First-principles data

Experimentally, Ti (P63/mmc) has a density of 4540 kg/m³ (at STP) and a = 2.95, c = 4.71 Å (hcp). Within DFT-PBEsol, α-titanium in P6_3/mmc is found to have a density of 4.767 g/cm³, a lattice constant c of 4.583 Å and a mean distance from the Ti site to its 12 nearest neighbours of 2.868 Å.

Measurements on NbTe2 (P-3m1) find a = 3.66 Å (nanostructure). Measurements on NbTe2 (hexagonal) find a density of 7.6 g/cm³ (298 K). Within PBE+D3(BJ), 1T-niobium ditelluride in P-3m1 is found to have a density of 7.693 g/cm³, a mean distance to the nearest neighbour of 2.788 Å, a lattice constant a of 3.632 Å, a lattice constant c of 6.577 Å and a mean distance from the Nb site to its 6 nearest neighbours of 2.788 Å.

PbCaF4 in R-3m was studied in DFT-PBEsol, where its density equals 5.898 g/cm³, its mean distance to the nearest neighbour equals 2.384 Å, its lattice constant a equals 4.009 Å, its lattice constant c equals 19.62 Å and its mean distance from the Pb site to its 8 nearest neighbours equals 2.516 Å.

LaGaSc2O6 in R3 was studied in DFT-PBE, where its density equals 5.314 g/cm³, its mean distance to the nearest neighbour equals 2.066 Å, its lattice constant a equals 5.478 Å, its lattice constant c equals 14.23 Å and its mean distance from the Sc site to its 6 nearest neighbours equals 2.142 Å.